Simulation summary

We ran r²SCAN shifted to the HSE06 gap on Li4Ca2ThAs4 (Immm, #71) and found that its static refractive index n(0) is 3.25, its optical permittivity ε_opt is 10.5, its refractive index at a wavelength of 589 nm is 3.71, its long-wavelength Δn is 0.294, its optical birefringence at 589 nm is 0.406 and its direct absorption edge (α = 1 μm⁻¹) is 0.99 eV.
We ran r²SCAN+U shifted to the HSE06 gap on Tl2Mn(H2P2O7)2·2H2O (P-1, #2) and found that its static refractive index n(0) is 1.63, its optical permittivity ε_opt is 2.65, its refractive index at a wavelength of 589 nm is 1.64, its long-wavelength Δn is 0.034, its optical birefringence at 589 nm is 0.035 and its reciprocal dispersive power is 52.
When Tl2UI4F2 (C2/m, #12) is calculated with r²SCAN+U shifted to the HSE06 gap, the static refractive index n(0) is 2.04, the optical permittivity ε_opt is 4.17, the refractive index at a wavelength of 589 nm is 2.11, the long-wavelength Δn is 0.126, the optical birefringence at 589 nm is 0.148 and the reciprocal dispersive power is 20.
When La2YTaO7 (Cmcm, #63) is calculated with r²SCAN shifted to the HSE06 gap, the static refractive index n(0) is 2.03, the optical permittivity ε_opt is 4.11, the refractive index at a wavelength of 589 nm is 2.07, the long-wavelength Δn is 0.033, the optical birefringence at 589 nm is 0.037 and the reciprocal dispersive power is 37.
When ThO2 (Fm-3m) is calculated with r²SCAN shifted to the HSE06 gap, the static refractive index n(0) is 2.04, the optical permittivity ε_opt is 4.17, the refractive index at a wavelength of 589 nm is 2.07, the reciprocal dispersive power is 50, the direct absorption edge (α = 1 μm⁻¹) is 6.35 eV and the calculated absorption onset energy minus bandgap is 0.23 eV. In experiments on it, the refractive index is 2.17 (at 589 nm) and the electronic permittivity is 4.7 (295 K, infrared ellipsometry).
When C4H3Cl2NS (P21/c, #14) is calculated with r²SCAN+rVV10 shifted to the HSE06 gap, the static refractive index n(0) is 1.83, the optical permittivity ε_opt is 3.34, the refractive index at a wavelength of 589 nm is 1.88, the long-wavelength Δn is 0.372, the optical birefringence at 589 nm is 0.426 and the reciprocal dispersive power is 24.
We ran r²SCAN shifted to the HSE06 gap on ZnSn(SO4)2 (R-3, #148) and found that its static refractive index n(0) is 1.85, its optical permittivity ε_opt is 3.44, its refractive index at a wavelength of 589 nm is 1.88, its long-wavelength Δn is 0.030, its optical birefringence at 589 nm is 0.032 and its reciprocal dispersive power is 42.
We ran r²SCAN shifted to the HSE06 gap on TlHgRhF6 (P312) and found that its static refractive index n(0) is 1.72, its optical permittivity ε_opt is 2.97, its refractive index at a wavelength of 589 nm is 1.77, its long-wavelength Δn is 0.082, its optical birefringence at 589 nm is 0.102 and its reciprocal dispersive power is 20.